First-principles data

A neutral Sc interstitial in Ba2ScRuO6 in Fm-3m (30-atom cell) was studied in HSE06 (remark: not the ground state; doubtful), where its calculated largest spacing between adjacent energy levels near the Fermi level equals 0.923 eV. Co substituting for Nb (3-fold site) in hexagonal perovskite Ba5Nb4O15 (1 in 4) was studied in HSE06 (remark: doubtful), where its calculated largest spacing between adjacent energy levels near the Fermi level equals 1.032 eV. Measurements on undoped Ba5Nb4O15 (P-3m1) find a band gap of 3.78 eV (powder, diffuse reflectance). A neutral S-site vacancy in K2MoO3S in C2/m, #12 (28-atom cell) was studied in r2SCAN (remark: doubtful), where its calculated largest spacing between adjacent energy levels near the Fermi level equals 2.010 eV. Within LDA, a neutral O-site vacancy (site 4 of 5) in La2BiO5 in C2, #5 (32-atom cell) is found to have a calculated largest spacing between adjacent energy levels near the Fermi level of 1.309 eV and a calculated E_LUMO − E_HOMO of 1.309 eV. Within RS-DDH, a neutral Co-on-Nb antisite in Sr2CoNbO6 in Fm-3m (40-atom cell) (remark: doubtful: the moment doesn't fit the electron count, so bands are partly filled on this k-mesh) is found to have a calculated largest spacing between adjacent energy levels near the Fermi level of 0.566 eV, a calculated E_LUMO − E_HOMO of 0.000 eV, a net spin magnetisation per cell of 4.75 μB and a largest single-site spin moment (m_max) of 2.972 μB. NaH2S2O4 in C2, #5 was studied in PBEsol, where its calculated largest spacing between adjacent energy levels near the Fermi level equals 3.541 eV and its calculated E_LUMO − E_HOMO equals 3.541 eV. Within LC-ωPBE, a neutral S-site vacancy (3-fold site) in Sr2SnS3Se in Ama2, #40 (28-atom cell) is found to have a calculated largest spacing between adjacent energy levels near the Fermi level of 7.674 eV and a calculated E_LUMO − E_HOMO of 7.674 eV. Within PBEsol, Sb substituting for Ti in lithium niobate-type MgTiO3 (1 in 8) is found to have a calculated largest spacing between adjacent energy levels near the Fermi level of 2.777 eV and a calculated E_LUMO − E_HOMO of 0.000 eV. In the lab, undoped MgTiO3 (R-3) shows a band gap of 3.7 eV (298 K). Within HSE06, a neutral In interstitial in RbLi2InCl6 in R-3, #148 (30-atom cell) is found to have a calculated largest spacing between adjacent energy levels near the Fermi level of 2.013 eV, a calculated E_LUMO − E_HOMO of 1.139 eV, a net spin magnetisation per cell of 1 μB and a largest single-site spin moment (m_max) of 0.368 μB. Cl substituting for S (site 1 of 3) in Ba2HfS4 in P2_1/m, #11 (1 in 16) was studied in HSE06, where its calculated largest spacing between adjacent energy levels near the Fermi level equals 3.307 eV and its calculated E_LUMO − E_HOMO equals 0.000 eV. A neutral Nb interstitial in YNbO4 in P2/c, #13 (24-atom cell) was studied in HSEsol, where its calculated largest spacing between adjacent energy levels near the Fermi level equals 2.665 eV, its calculated E_LUMO − E_HOMO equals 1.002 eV, its net spin magnetisation per cell equals 1 μB and its largest single-site spin moment (m_max) equals 0.221 μB. Experimentally, undoped YNbO4 (C2/c) has an optical gap of 4.4 eV (luminescence excitation spectrum). Within HSE06, S substituting for O (site 1 of 4) in CaZn7O8 in P3m1, #156 (12.5% S) is found to have a calculated largest spacing between adjacent energy levels near the Fermi level of 2.559 eV and a calculated E_LUMO − E_HOMO of 2.559 eV. A neutral O-site vacancy (site 4 of 6) in KZnB3O6 in P-1, #2 (44-atom cell) was studied in HSE06, where its calculated largest spacing between adjacent energy levels near the Fermi level equals 5.162 eV and its calculated E_LUMO − E_HOMO equals 5.162 eV. Sn substituting for Si in Ba2SiSe4 in P2_1/m, #11 (1 in 4) was studied in HSE06, where its calculated largest spacing between adjacent energy levels near the Fermi level equals 2.856 eV and its calculated E_LUMO − E_HOMO equals 2.856 eV. Within HSE06+D3(BJ), S substituting for O (2-fold site) in ZnP2O4H4 in Pmma (1 in 16) (remark: doubtful: the cell isn't fully relaxed) is found to have a calculated largest spacing between adjacent energy levels near the Fermi level of 4.808 eV and a calculated E_LUMO − E_HOMO of 4.808 eV. Mg substituting for Cu in CaYCuTe3 in Cmcm, #63 (1 in 6) was studied in r2SCAN, where its calculated largest spacing between adjacent energy levels near the Fermi level equals 0.892 eV and its calculated E_LUMO − E_HOMO equals 0.000 eV. Within r²SCAN+D4, a neutral S interstitial in KH3Cu2S2O10 in C2/m, #12 (36-atom cell) is found to have a calculated largest spacing between adjacent energy levels near the Fermi level of 1.892 eV and a calculated E_LUMO − E_HOMO of 0.521 eV. Ge substituting for As (site 1 of 2) in In2Ga2PAs3 in C2, #5 (1 in 12) was studied in HSE06 (remark: doubtful: the k-mesh, or the interpolation on it, may be too coarse), where its calculated largest spacing between adjacent energy levels near the Fermi level equals 0.879 eV. Within DD-RSH-CAM, Sr2CuO2At in R-3m, #166 is found to have a calculated largest spacing between adjacent energy levels near the Fermi level of 4.204 eV and a calculated E_LUMO − E_HOMO of 4.204 eV. Within HSE06, Ga substituting for Ge in K2CdGeO4 in I-4, #82 (1 in 4) is found to have a calculated largest spacing between adjacent energy levels near the Fermi level of 3.156 eV, a calculated E_LUMO − E_HOMO of 0.482 eV, a net spin magnetisation per cell of 1 μB and a largest single-site spin moment (m_max) of 0.195 μB. InSb2O4Br in P4/mmm, #123 was studied in HSE06, where its calculated largest spacing between adjacent energy levels near the Fermi level equals 1.776 eV and its calculated E_LUMO − E_HOMO equals 1.776 eV. Within HSE06, F substituting for O (next to 2 Ti) in Pb2ZrTiO6 in Pmm2, #25 (16.7% F) is found to have a calculated largest spacing between adjacent energy levels near the Fermi level of 1.291 eV, a calculated E_LUMO − E_HOMO of 0.662 eV, a net spin magnetisation per cell of 0.998 μB and a largest single-site spin moment (m_max) of 0.887 μB. Ta substituting for Zn in chalcopyrite ZnSnAs2 in I-42d (25% Ta) was studied in HSE06, where its calculated largest spacing between adjacent energy levels near the Fermi level equals 0.280 eV and its calculated E_LUMO − E_HOMO equals 0.000 eV. Measurements on undoped ZnSnAs2 (I-42d) find a band gap of 0.7 eV. Within vdW-DF-C09, Si substituting for Sb in Ti2FePtSb2 in Fdd2, #43 (1 in 8) (remark: doubtful: the moment doesn't fit the electron count, so bands are partly filled on this k-mesh) is found to have a calculated largest spacing between adjacent energy levels near the Fermi level of 0.723 eV and a calculated E_LUMO − E_HOMO of 0.000 eV. In7GaTe3Se5 in P3m1, #156 was studied in HSE06+D3(BJ), where its calculated largest spacing between adjacent energy levels near the Fermi level equals 0.681 eV and its calculated E_LUMO − E_HOMO equals 0.681 eV. Te substituting for Se (site 3 of 4) in 4H-GaSe (1 in 24) was studied in HSE06+D3(BJ), where its calculated largest spacing between adjacent energy levels near the Fermi level equals 1.672 eV and its calculated E_LUMO − E_HOMO equals 1.672 eV. Experimentally, GaSe (P63mc) has a band gap of 2.3 eV (film, 3 layers, 77 K, scanning tunnelling spectroscopy). A neutral Li-site vacancy in Li2HgBr4 in P-42m, #111 (28-atom cell) was studied in PBEsol, where its calculated largest spacing between adjacent energy levels near the Fermi level equals 1.966 eV and its calculated E_LUMO − E_HOMO equals 0.000 eV. Within GW (G₀W₀@PBEsol), Rb2CaZn2Se4 in C2/m, #12 is found to have a calculated largest spacing between adjacent energy levels near the Fermi level of 2.828 eV and a calculated E_LUMO − E_HOMO of 2.828 eV. Sb substituting for Bi in GeBiTe3 in P-31m, #162 (1 in 6) was studied in HSE06+D3(BJ), where its calculated largest spacing between adjacent energy levels near the Fermi level equals 0.882 eV and its calculated E_LUMO − E_HOMO equals 0.882 eV. Within HSE06, Cd substituting for Zn in chalcopyrite ZnGeSb2 (1 in 8) is found to have a calculated largest spacing between adjacent energy levels near the Fermi level of 0.418 eV and a calculated E_LUMO − E_HOMO of 0.418 eV. Pb substituting for In (site 1 of 2) in ZnIn2MnO6 in R3, #146 (1 in 8) was studied in GW (G₀W₀@HSE06) (remark: doubtful), where its calculated largest spacing between adjacent energy levels near the Fermi level equals 1.730 eV. Within vdW-DF2, Ag substituting for Mg in chalcopyrite MgGeP2 (10% Ag) (remark: doubtful: the moment doesn't fit the electron count, so bands are partly filled on this k-mesh) is found to have a calculated largest spacing between adjacent energy levels near the Fermi level of 1.287 eV and a calculated E_LUMO − E_HOMO of 0.000 eV. Measurements on undoped MgGeP2 (sphalerite, F-43m) find a band gap of 2.0 eV.